First-principles data

Rb2SnO2 (rubidium tin oxide) (P2_12_12_1, no. 19) (-1.5% biaxial strain in the (001) plane) was studied in r2SCAN meta-GGA, where its atomic volume equals 23.9 Å3/atom. As measured, unstrained Rb2SnO2 (P212121) has a volume of 24.10 Å³/atom (diffraction).
Hg2Cd4SeS5 (P3m1, no. 156) (+4.5% biaxial strain in the (11-20) plane) was studied in DFT (PBE), where its atomic volume equals 28.5 Å3/atom.
fcc Ca (Fm-3m) (at 4 GPa) was studied in DFT (PBE), where its atomic volume equals 35.4 Å3/atom. Experiment gives Ca (Fm-3m) at ambient pressure a volume of 43.34 Å³/atom (diffraction).
the Sr-Cd-Al compound Sr5Cd4Al (P4/mmm, no. 123) was studied in DFT (PBEsol), where its atomic volume equals 31.1 Å3/atom.